Computed values

## sylvite (potassium chloride)
GGA-PBEsol results
Poisson's ratio (Voigt–Reuss–Hill average): 0.273
polycrystalline P-wave velocity: 3.964 km s⁻¹
aggregate shear-wave velocity VS: 2.217 km s⁻¹
Debye temperature (elastic): 235.2 K
experiment: Poisson's ratio 0.278 (rock salt, 295 K, Hill average from single-crystal elastic constants, ultrasonic pulse), longitudinal speed of sound 4.09 km/s, transverse speed of sound 2.182 km/s (rock salt, 298 K, Hill average from single-crystal elastic constants, ultrasonic pulse), Debye temperature 235 K (cubic)